Simulation summary

PBE+D3(BJ) gives ordered SnReS3.5Se0.5 (P3m1, trigonal) a V/N of 20 Å³/atom.
optB86b-vdW gives TiNi (nitinol) (P4/nmm, tetragonal) (+3% biaxial strain in the (001) plane) a V/N of 14 Å³/atom. As measured, unstrained TiNi (P21/m) has a volume of 13.73 Å³/atom (diffraction).
Buckingham (force field) gives rutile titanium dioxide (P42/mnm, tetragonal) (+2.4% biaxial strain in the (100) plane, other dimensions held) an energy relative to the unstrained structure of 18.07 meV per atom and an average in-plane stress (σxx + σyy)/2 (tensile > 0) of 11.25 GPa.
PET-OMat-S (machine-learned potential) predicts that CrFeNi2P2 (P-62m, hexagonal) (+3% biaxial strain in the (0001) plane) has an energy relative to the unstrained structure of 16.33 meV per atom and an average in-plane stress (σxx + σyy)/2 (tensile > 0) of 7.174 GPa.
MEAM (force field) gives FePt (iron platinum) (Imm2, orthorhombic) a V/N of 13 Å³/atom. In experiments on FePt (P4/mmm), the volume is 13.80 Å³/atom (diffraction).
GGA-PBEsol gives Cd4SeTe3 (P4/mmm) a V/N of 26 Å³/atom.
MACE-MPA-0 (machine-learned potential) gives ordered Sn0.25Si0.75 (P-4m2, tetragonal) a V/N of 24 Å³/atom.
GGA-PBE gives Pb4Ti2Sb2O13 (Imm2) (+1.5% biaxial strain in the (100) plane) a V/N of 14 Å³/atom.
BLYP gives rock-salt ScN (Fm-3m) (-3% biaxial strain in the (001) plane) a lowest zone-center optical phonon frequency (negative if imaginary) of 156.9 cm⁻¹.
GGA-PBE gives PrAlSn (I41md, tetragonal) (+1.5% biaxial strain in the (001) plane) an electronic DOS in a window of about ±0.2 eV centered on the Fermi energy of 2.226 states/eV per atom, a DOS spin polarization near EF of 83.70 %, a largest local magnetic moment (spin contribution) of 2.151 μ_B, an energy relative to the unstrained structure of 2.959 meV per atom and an average in-plane stress (σxx + σyy)/2 (tensile > 0) of 1.258 GPa.
GGA-PBE predicts that Co2OS (P-4m2, tetragonal) (spins alternating (110) planes) has a calculated density of 5.709 g cm⁻³ and a mean nearest-neighbour (NN) spacing of 1.981 Å.
GGA-PBE predicts that an atomically thin sheet of ordered In0.75Ga0.25Te0.5Se0.5 (+2% uniaxial strain in its plane, at right angles to a shortest lattice vector) has a me* of 0.18 m_0.